{"compound": "bcc Cd", "method": "DFT-LDA", "computed E_gap [eV]": 0.00, "experiment": "Cd (phase not stated): band gap = 0 eV (metallic, no gap)"}
{"compound": "orthorhombic ordered InAs0.75Sb0.25", "space_group": "Amm2", "method": "GGA-PBEsol", "computed E_gap [eV]": 0.00}
{"compound": "CdI2", "system": "freestanding sheet, both in-plane lattice constants changed by -1%", "method": "HSE06@PBE", "computed E_gap [eV]": 3.31}
{"compound": "monoclinic Ga2AlN3", "space_group": "Cm", "system": "+3% strain applied along the [100] axis", "method": "HSE06@PBE", "computed E_gap [eV]": 3.64, "experiment": "Ga2AlN3 (alloy, P63mc): band gap = 4.09 eV (film, photoluminescence peak)"}